LAK run on zinc-blende AlAs (F-43m), +2.25% uniaxial strain along [111] finished: mean atomic volume = 23.9 Å³ per atom; vs experiment: unstrained AlAs (F-43m): volume = 22.67 Å³/atom (diffraction)
Tersoff (force field) run on 6H-SiC (No. 186) finished: mean atomic volume = 10.1 Å³ per atom; vs experiment: volume = 10.36 Å³/atom (6-layer polytype, diffraction)
PET-OMat-S (machine-learned potential) run on CsIn (No. 227) finished: mean atomic volume = 42.2 Å³ per atom
MEAM (force field) run on L1₁-ordered PtCu finished: mean atomic volume = 13.8 Å³ per atom
PBEsol run on fcc Cu finished: mean atomic volume = 11.3 Å³ per atom; vs experiment: volume = 11.58 Å³/atom (diffraction)
PET-OMAD-S (machine-learned potential) run on MgAgSn (No. 216) finished: mean atomic volume = 22.3 Å³ per atom
PET-OMAD-S (machine-learned potential) run on KCuTe (No. 129) finished: mean atomic volume = 26.2 Å³ per atom; vs experiment: KCuTe (P63/mmc): volume = 28.57 Å³/atom (diffraction)
MS2 run on TaMo (P4/nmm) finished: mean atomic volume = 16.5 Å³ per atom
r2SCAN run on B2 MgAg (Pm-3m), at 5 GPa finished: mean atomic volume = 16.9 Å³ per atom; vs experiment: MgAg (Pm-3m) at ambient pressure: volume = 18.16 Å³/atom (diffraction)
GFN1-xTB (tight binding) run on GaAlP2 (No. 115) finished: mean atomic volume = 21.9 Å³ per atom
PBEsol run on Zn2STe (No. 115) finished: mean atomic volume = 23.3 Å³ per atom
r2SCAN run on TaP (P63/mmc) (remark: doubtful) finished: mean atomic volume = 15.9 Å³ per atom
LDA run on wurtzite CdTe, pressurized to 3 GPa finished: mean atomic volume = 30.8 Å³ per atom; vs experiment: CdTe (F-43m) at ambient pressure: volume = 34.01 Å³/atom (diffraction)
PBEsol run on ZrNb2CN2 (No. 139) finished: mean atomic volume = 11.2 Å³ per atom
PET-MAD-S 1.6 (machine-learned potential) run on MgCu2-type ZrZn2, -1% axial strain in the [001] direction finished: mean atomic volume = 16.3 Å³ per atom; vs experiment: unstrained ZrZn2 (Fd-3m): volume = 16.86 Å³/atom (diffraction)
PBEsol run on HfNbC2 (No. 123) finished: mean atomic volume = 11.6 Å³ per atom
PET-OMAD-S (machine-learned potential) run on AgAl3 (No. 187) finished: mean atomic volume = 16.2 Å³ per atom
r2SCAN run on PtCu2 (No. 139) finished: mean atomic volume = 12.7 Å³ per atom
PET-OMAD-S (machine-learned potential) run on HfSiS (P4/nmm) finished: mean atomic volume = 16.2 Å³ per atom; vs experiment: volume = 16.52 Å³/atom (diffraction)
PET-OMAD-S (machine-learned potential) run on rock-salt BaS, (001) plane strained biaxially by +1% finished: mean atomic volume = 32.5 Å³ per atom; vs experiment: unstrained BaS (Fm-3m): volume = 32.58 Å³/atom (diffraction)
PBE+D4 run on α-LiAlO2 (No. 166), pressurized to 4.5 GPa finished: mean atomic volume = 7.8 Å³ per atom; vs experiment: LiAlO2 (P41212) at ambient pressure: volume = 10.43 Å³/atom (345 K, diffraction)
PET-OMat-S (machine-learned potential) run on antiperovskite Ca3GeN finished: mean atomic volume = 22.4 Å³ per atom; vs experiment: volume = 21.53 Å³/atom (diffraction)
PBE run on CsCl-type AuY finished: mean atomic volume = 23.4 Å³ per atom; vs experiment: volume = 22.54 Å³/atom (diffraction)
PET-OMAD-S (machine-learned potential) run on LiBaAs (No. 187), pressurized to 0.5 GPa finished: mean atomic volume = 26.0 Å³ per atom